Compound	Space group	Theory	Result	experiment
NaB3O5	I-42d	r2SCAN+rVV10	net magnetic moment μ 0.00 μ_B/atom	-
half-Heusler ErAuSn	F-43m, no. 216	r²SCAN	mean atomic volume 24.4 A^3/atom	volume 24.02 Å³/atom (diffraction)